PBEsol predicts that the (100) surface of Cs4RhO4 [I4/m] (17.2 Å film) (remark: not the ground state) has a γ_surf of 0.33 J/m2.
EAM (force field) predicts that CoNi3Cu6 [C2, no. 5] has a modulus of rigidity (Hill average) of 65.29 GPa, an E_VRH of 167.9 GPa, a highest Gamma-point phonon wavenumber of the calculated cell of 298.2 cm⁻¹, an E_mix (ref. Co2Cu3 and Ni2Cu3, both Immm) of 0.174 meV per atom, a Poisson's ratio νH in the Hill approximation of 0.286 and a polycrystalline longitudinal sound velocity of 4.945 km/s.
HLE17 predicts that a sheet of VNICl3 [P-1] (1 layer) (remark: doubtful) has a harmonic mean of the directional hole effective masses of 1.961 mₑ.
SG4 gives Sr2ZrTaO6 [Fm-3m, no. 225] a volume per atom of 13.6 Å³ per atom.
HSE06 predicts that the (100) Pb5Se2Te3 surface [Immm, no. 71] (6.7 Å thick film) (remark: doubtful: the cells may differ in a second way, such as a distortion that only some of them made, so their differences needn't come from the stated change) has an avg. NN distance rNN of 2.863 Å and a shortest interatomic distance d_min of 2.616 Å.
r2SCAN gives the neutral point defect Va_Al (12-fold site) in CoAl6Si2 [P31m, no. 157] (supercell of 27 atoms) a density of states within about 0.4 eV of the Fermi energy of 0.311 states/eV per atom.
OFR2 predicts that AgTeSe4 [P2/c, no. 13] (remark: doubtful: it includes the strain energy of another functional's geometry) has an E_f of 0.07 eV per atom.
HSE06 predicts that the neutral point defect Au_Pd in Pd2Au5Zn [Pbam, no. 55] (32-atom simulation cell, with respect to the elemental phases) (remark: doubtful: it includes the strain energy of another functional's geometry) has an E_form of 0.62 eV.
PBEsol gives the point defect In_Mg in MgNi4Sb [F-43m, no. 216] (sublattice concentration 1/4) a density of states within about 0.4 eV of the Fermi energy of 0.980 states/eV per atom.
PBEsol predicts that the point defect In_Sb in Y2Pd6Sb3 [P31m, no. 157] (sublattice concentration 1/9) has a substitutional energy of 0.54 eV.
MS-B86bl predicts that Y2SbTe [R-3m, no. 166] has a density of states within about 0.4 eV of the Fermi energy of 0.385 states/eV per atom.
PBEsol predicts that Y2Sc2In2O [I4/mmm, no. 139] (remark: doubtful: it relaxed to a cell whose proportions differ from the given one's by over 8%) has a density of states within about 0.4 eV of the Fermi energy of 0.574 states/eV per atom.
HSE03 gives the (110) surface of V8Mo4Cr [C2/m] (7.6 Å film) a density of states within about 0.2 eV of the Fermi energy of 0.855 states/eV per atom.
r2SCAN+D3(BJ) predicts that a sheet of Hf4SSe6Te [Cm] (1 layer) has an electron affinity (EA) of 4.87 eV.
r2SCAN gives Co3PdNi2 [P3m1] a magnetization M of 1.23 μB per atom.
PBEsol gives dittmarite-type KH2NiPO5 a magnetization M of 0.20 μB per atom.
LDA gives Fe2Al3 [I4/mmm, no. 139] (remark: doubtful: it includes the strain energy of another functional's geometry) an E_f of -0.45 eV per atom.
PBEsol predicts that InAl2P3 [Cc, no. 9] has a bulk modulus K of 80 GPa.
PET-MAD-S 1.6 (machine-learned potential) gives AgHg2BSe4 [I-4, no. 82] a modulus of rigidity (Hill average) of 19.71 GPa, an E_VRH of 53.21 GPa, a c11 of 78.32 GPa, a c12 of 49.91 GPa, a c13 of 49.98 GPa and a c33 of 76.35 GPa.
HSE06+D3(BJ) predicts that HfZr2SnS8 [P3m1, no. 156] has a computed max. energy gap near EF of 1.704 eV and a computed highest occupied to lowest unoccupied eigenvalue gap of 1.704 eV.
r2SCAN gives the neutral point defect Va_Au in MgScAu2 [P63/mmc, no. 194] (supercell of 32 atoms) a density of states within about 0.4 eV of the Fermi energy of 0.545 states/eV per atom.
HSE06 gives KNaZnO2 [C2/c, no. 15] a volume per atom of 15.1 Å³ per atom. Experimentally, KNaZnO2 (P21/c) has a volume of 15.13 Å³/atom (diffraction).
HSE06+D3 predicts that a nanosheet of AuNbS3 [P21/m, no. 11] (1L) has an electron affinity (EA) of 5.17 eV.
r2SCAN predicts that the neutral point defect Hf_Ga in Hf2WGa2 [P4/mbm, no. 127] (supercell of 30 atoms) has an average outward relaxation of the first-neighbor shell around the defect of 0.083 Å and a largest atomic shift in the host crystal of 0.140 Å.
PBEsol predicts that a sheet of P2WO8 [P-3m1] (1 layer) (remark: doubtful: it includes the strain energy of another functional's geometry) has an E_f of -1.99 eV per atom.
PBEsol predicts that the (001) BaIrP surface [Cmce, no. 64] (15.4 Å thick film) has a computed Eg of 0.00 eV.
PBEsol predicts that the (010) barium manganese tetrafluoride surface [Cmc21, no. 36] (7.5 Å thick film) (remark: not the ground state) has an ionization potential (IP) of 4.08 eV.
HLE17 gives a neutral Cs vacancy in CsCdCl2Br [P4/mmm] (40-atom cell) (remark: doubtful) a M_tot per cell of 1.063 μ_B.
PBEsol+DMFT gives the (110) ScCoPdAl surface [F-43m, no. 216] (4.3 Å thick film) a largest long-lived d-shell local moment in the paramagnetic state of 0.197 μ_B, a maximum instantaneous local moment of a d shell of 1.397 μ_B and a mass enhancement factor of 1.248.
PET-OMAD-S (machine-learned potential) gives VWIrRh5 [Amm2, no. 38] a bulk modulus K of 291 GPa.
B3LYP predicts that B5P2As2Sb [R3m, no. 160] has a computed max. energy gap near EF of 1.539 eV and a computed highest occupied to lowest unoccupied eigenvalue gap of 1.539 eV.
PBEsol gives the point defect Sn_P in lithium zinc orthophosphate [I-4, no. 82] (sublattice concentration 1/5) a M_tot per cell of 1 μ_B and a maximum site-projected spin moment of 0.154 μ_B.